GAM predicts that cubic CsGaH4 (space group F-43m, #216) has a lowest q = 0 optical phonon frequency ν_opt (minus sign if imaginary) of -54.46 cm^-1, a relative permittivity εr (electronic contribution, averaged over directions) of 2.504, a direction-averaged n(0) of 1.582 and a refractive index difference ne − no of 0.000.
r2SCAN gives orthorhombic AgCu2AsO4 (space group Pmn21, #31) an E_f of -0.77 eV atom⁻¹.
SevenNet-l3i5 (machine-learned potential) predicts that trigonal MoCo2Au2 (space group P-3m1, #164) has an E_f of 0.24 eV atom⁻¹.
PET-OMat-S (machine-learned potential) predicts that tetragonal HfCuSi2 (space group P4/nmm, #129) (+1.2% biaxial strain in the (001) plane) (remark: without LO-TO splitting) has a highest Γ-point phonon frequency of 336 cm^-1.
vdW-DF-cx gives AlB2-type TaB2 (space group P6/mmm, #191) a volume of 9.1 A^3/atom. In experiments on TaB2 (P6/mmm), the volume is 8.98 Å³/atom (diffraction).
r2SCAN predicts that tetragonal Ga2AlN3 (space group I-4m2, #119) has a lowest q = 0 optical phonon frequency ν_opt (minus sign if imaginary) of 177.8 cm^-1, an orientation-averaged phonon thermal conductivity at 300 K of 125.9 W/(m K), a lattice thermal conductivity perpendicular to the c axis at 300 K of 143.6 W/(m K) and a directionally averaged lattice thermal conductivity at 300 K without isotope scattering of 138.8 W/(m K).
HSE06 gives hexagonal Ti2Al (space group P-62m, #189) (remark: without LO-TO splitting) a highest Γ-point phonon frequency of 392 cm^-1.
r2SCAN predicts that hexagonal SnSi3 (space group P-6m2, #187) (+0.5% uniaxial strain along [0001]) has a volume of 23.5 A^3/atom.
HSE06+D3 predicts that rhombohedral TiBr2 (space group R3m, #160) has a calculated energy band gap of 1.07 eV.
DD-RSH-CAM gives orthorhombic Mg2ZnCdPt2O8 (space group Imm2, #44) (+1% uniaxial strain along [010]) a calculated energy band gap of 3.99 eV.
HSE06 predicts that triclinic CsTlCu2BrCl3 (space group P1, #1) (remark: doubtful: it relaxed to a cell whose proportions differ from the given one's by over 8%) has a volume of 34.4 A^3/atom.
PBEsol gives MgCd2STe2 (space group P3m1) a volume of 30.2 A^3/atom.
MACE-MPA-0 (machine-learned potential) predicts that rhombohedral Ca2BiSbO6 (space group R-3, #148) has a volume of 14.5 A^3/atom.
LDA gives trigonal Ga2Al2AsSb3 (space group P3m1, #156) (-2% biaxial strain in the (11-20) plane) a volume of 26.0 A^3/atom.
r2SCAN+rVV10+SOC predicts that trigonal Ga3N2As (space group P3m1, #156) (-1% biaxial strain in the (10-10) plane) has a density of states within about 0.4 eV of the Fermi energy of 0.077 states/eV per atom, an E_strain of 2.332 meV atom⁻¹ and a half-trace of the in-plane stress tensor (compression negative) of -2.636 GPa.
mTASK gives orthorhombic LaLuS3 (space group Cmcm, #63) a conduction-band effective mass of 0.53 m_0.
PBEsol gives trigonal HgCd5S3Se3 (space group P3m1, #156) a bulk modulus B0 of 56 GPa.
DSH gives tetragonal Li3NbO4 (space group I4/mmm, #139) (at 3 GPa) a calculated energy band gap of 3.40 eV.
SevenNet-l3i5 (machine-learned potential) predicts that cubic LiCa4B3N6 (space group Im-3m, #229) has a volume of 12.8 A^3/atom. In experiments on LiCa4B3N6 (Im-3m), the volume is 12.86 Å³/atom (diffraction).
DD-RSH-CAM gives tetragonal ScInN2 (space group I41/amd, #141) a calculated energy band gap of 2.36 eV.
PBEsol+DMFT predicts that tetragonal FeCo3Ga4 (space group P4/mmm, #123) has a maximum dynamically screened moment of a d shell in the paramagnetic state of 1.576 μ_B, a largest instantaneous d-shell magnetic moment of 2.186 μ_B and a m*/m_band of 3.024.
r2SCAN gives scheelite-type ScVO4 (space group I41/a) a VRH shear modulus G of 52.18 GPa, an E_VRH of 142.3 GPa, an elastic stiffness coefficient c11 of 309.6 GPa, an elastic stiffness coefficient c12 of 147.3 GPa and an elastic stiffness coefficient c13 of 110.7 GPa.
r2SCAN predicts that Tl2HSBr (space group P21/m) (+2% uniaxial strain along [100], other dimensions held) has a calculated energy band gap of 2.14 eV.
HSE06 predicts that Li3Bi (space group P63/mmc) has a calculated energy band gap of 0.82 eV. As measured, Li3Bi (Fm-3m) has a band gap of 0.7 eV (thermal gap).